crystal	symmetry	system	theory	remark	result	experiment
wurtzite zinc telluride	-	-	HSE06 hybrid DFT	-	calculated band gap 2.35 eV	ZnTe (P63mc): band gap = 2.3 eV (nanostructure, micro-photoluminescence of single nanowires at room temperature)
tetragonal MgCr2B2	#139	-	r2SCAN meta-GGA	-	net magnetic moment 0.00 μB per atom	-
triclinic V2SiO5	#2	-	HSE06 hybrid DFT	the magnetic order is undecided	net magnetic moment 0.00 μB per atom	-
Hf3GeN	Cmcm	-	r2SCAN meta-GGA	-	formation energy -1.22 eV per atom	-
cubic Li6CrH8	#225	-	r2SCAN meta-GGA	-	net magnetic moment 0.27 μB per atom	-
chalcopyrite ZnGeSb2	I-42d	-	r2SCAN meta-GGA	-	volume 28.5 Å³ per atom	-
hexagonal Ti3SiN2	#194	-	r2SCAN meta-GGA	-	formation energy -1.52 eV per atom	-
orthorhombic TlBi2F7	#65	-	r²SCAN+rVV10	-	density 6.72 g/cm³; energy above competing phases 76 meV/atom; cohesive energy 3.82 eV/atom	-
trigonal SrCa2P2	#164	-	r2SCAN meta-GGA	-	calculated band gap 1.99 eV	-
monoclinic MnFeB	#12	(0 0 1) face	r2SCAN meta-GGA	-	work function 3.87 eV	-
MgSeO4	Pnma	-	diffusion Monte Carlo on cohesion (with LDA's fixed nodes, against r²SCAN)	-	correction by diffusion Monte Carlo to the cohesive energy -0.03 eV per atom	-
monoclinic C2H7B7P2ICl	#14	-	r2SCAN meta-GGA	-	net magnetic moment 0.00 μB per atom	-
BaSrCa2Si2O8	P-3	(11-20) surface	r2SCAN meta-GGA	-	surface energy 0.92 J/m²	-
monoclinic P4O7Se	#14	(1 2 0) face	r²SCAN+rVV10	-	surface energy 0.15 J/m²	-
monoclinic SrCo2O4	#11	-	r²SCAN+U	-	density 5.79 g/cm³	-
orthorhombic SiSeS	#46	-	diffusion Monte Carlo on cohesion (with LDA's fixed nodes, against r²SCAN+rVV10)	-	correction by diffusion Monte Carlo to the cohesive energy -0.10 eV per atom	-
trigonal PtAgBi2	#164	(10-10) face	r²SCAN+rVV10	-	surface energy 0.84 J/m²	-
rhombohedral MnCo2Ga4	#166	(11-20) face	r2SCAN meta-GGA	-	work function 4.67 eV	-
Y2MgO	R-3m	-	r2SCAN meta-GGA	-	formation energy -1.49 eV per atom	-
tetragonal Al2TeS2	#109	-	r2SCAN meta-GGA	-	density 3.17 g/cm³; energy above competing phases -18 meV/atom; cohesive energy 4.11 eV/atom	-
monoclinic Mg2Cd2Te3Se	#8	-	r²SCAN+rVV10	-	calculated band gap 1.76 eV	-
rhombohedral NiMnSc2O6	#146	-	r²SCAN+U	-	shear modulus 91 GPa; Young's modulus 237 GPa	-
rhombohedral Ca7Zr(BO3)6	#148	-	r2SCAN meta-GGA	-	net magnetic moment 0.00 μB per atom	-
monoclinic C2Cl4F2	#12	-	rev-vdW-DF2	-	net magnetic moment 0.00 μB per atom	-